Simulation summary

alpha-GeSe in Pnma, sheet, 3 layers by RPBE (remark: doubtful) → hole mass (harmonic mean over directions) 0.231 m_e
Al5Mo in R-3c, neutral vacant Al site (VAl) (next to 9 Al and 3 Mo), 48-atom cell by DFT-r2SCAN → density of states within about 0.4 eV of the Fermi level 0.191 states/eV per atom
AlCo2Nb in P4/mmm, (1 1 0) surface, 5.9 Å film by DFT-PBE → mean distance to the nearest neighbour 2.515 Å, distance between the film's outermost nuclei 4.445 Å, shortest distance between two atoms 2.462 Å
Mn in P4_132 by DFT (LDA) → density of states within about 0.4 eV of the Fermi level 1.417 states/eV per atom
Mo3TiS8 in P-6m2, W substitutional on Mo (WMo) (site 1 of 2), 1 in 12 by HSE03 → calculated gap between filled and empty levels 0.041 eV
Bi4Sb4TeSe11 in Pm by PBE+D3(BJ) → energy of mixing from BiSbTe3 and BiSbSe3 in the C2/m structure -3.715 meV/atom
ordered Sn0.5Ge0.5 in P6_3mc, (10-10) surface, 11.1 Å film, hydrogen-capped by DFT (LDA) → surface energy relative to the bulk and H2 molecules 0.345 J/m²
InY3As2Br6 in Fmmm by WC → density of states within about 0.4 eV of the Fermi level 0.434 states/eV per atom
beta-Sn3N4 in P63/m, (0001) surface, 8.6 Å film by rev-vdW-DF2 (remark: doubtful: the gap is so narrow that the bands may be crossed or inverted) → calculated band gap 0.02 eV [measured: bulk Sn3N4 (Fd-3m): band gap 1.6 eV (powder, soft X-ray absorption and emission spectroscopy)]
ordered In0.375Al0.625P in Cm, Sb substitutional on P (SbP) (site 8 of 8), 1 in 16 by PW91 (remark: doubtful: it includes the strain energy of another functional's geometry) → substitution energy 1.16 eV
PdNiGeSi in Pmm2, Sn substituting for Ge, 12.5% Sn by DFT-PBEsol → lattice constant a 3.303 Å, lattice constant b 3.304 Å, lattice constant c 4.998 Å, mean distance from the doped site to its 10 nearest neighbours 2.689 Å, change in volume per atom 1.640 %
L10 NiFe in P4/mmm, (110) surface, 3.5 Å film by DFT-PBEsol → mean distance to the nearest neighbour 2.394 Å, distance between the film's outermost nuclei 1.698 Å, shortest distance between two atoms 2.370 Å
TiHf2N3 in Immm by LAK → density of states within about 0.4 eV of the Fermi level 0.374 states/eV per atom
BiAgPCl in R3m, 2D slab, 3 layers by PET-MAD-S 1.6+D3(BJ) (machine-learned potential) → cleavage energy 0.94 J/m2
K3NaTeSO8 in P3m1 by revPBE+D3 (remark: doubtful: it includes the strain energy of another functional's geometry) → formation energy -1.67 eV/atom
Ti2N in I4_1/amd, (0 0 1) surface, 8.7 Å film by RPBE → density of states within about 0.2 eV of the Fermi level 0.528 states/eV per atom
CuAu-ordered Al0.5Ga0.5As in P-4m2, neutral Al on the Ga site (AlGa), 64-atom cell, from the pure elements by r2SCAN+rVV10 (remark: doubtful: it includes the strain energy of another functional's geometry) → formation energy -0.36 eV
GaInSc3N5 in Cm by DFT-r2SCAN (remark: doubtful: it includes the strain energy of another functional's geometry) → energy of mixing from Sc3In2N5 and Sc3Ga2N5 in the C2/m structure 13.49 meV/atom
In3Al3P3Sb2As in P31m, (10-10) surface, 18.9 Å film by B3LYP → ionization potential 4.90 eV
CoMn in P-6m2, (11-20) surface, 7.3 Å film by WC (remark: doubtful) → work function 4.18 eV
BiLa2O2 in I4/mmm by DFT-r2SCAN → density of states within about 0.4 eV of the Fermi level 0.157 states/eV per atom
WNbS2Se2 in Cm by PBE+rVV10L → density of states within about 0.2 eV of the Fermi level 0.495 states/eV per atom
TaTiSi2 in P-6m2, (0 1 0) surface, 7.3 Å film by DFT-r2SCAN (remark: doubtful: it includes the strain energy of another functional's geometry) → surface energy 1.96 J/m2
tetragonal SnO, 2D slab, 1 layer by DFT (LDA) → formation energy -1.28 eV/atom
SnNa4S4 in P-42_1c, (0 0 1) surface, 3.5 Å film by HSE06@PBE → calculated band gap 3.12 eV [measured: bulk SnNa4S4 (tetragonal, second modification): band gap 3.25 eV]
SrAlGe in P-6m2, (11-20) surface, 4.3 Å film by DFT-PBE → mean distance to the nearest neighbour 2.748 Å, distance between the film's outermost nuclei 2.446 Å, shortest distance between two atoms 2.459 Å
ReWS4, 2D slab by HSEsol → calculated band gap 0.00 eV
Cu2SrSb2 in P4/nmm, (1 0 0) surface, 9.2 Å film by vdW-DF → density of states within about 0.2 eV of the Fermi level 0.480 states/eV per atom
Sn2GeS2Se4, 2D slab by DFT-r2SCAN (remark: doubtful) → electron affinity 5.40 eV
In4AsSb3 in R3m, neutral Sb vacancy (site 3 of 3), 32-atom cell by DFT-PBEsol (remark: doubtful) → density of states within about 0.4 eV of the Fermi level 0.151 states/eV per atom
GaInO3 in Cm by DFT-PBEsol → lattice constant a 12.20 Å, lattice constant b 3.177 Å, lattice constant c 6.423 Å
Cs2GeCl6 in Fm-3m, neutral Cs interstitial, 36-atom cell by DFT-PBEsol (remark: doubtful) → net spin moment of the cell 0.000 μB, largest spin moment on one atom 0.000 μB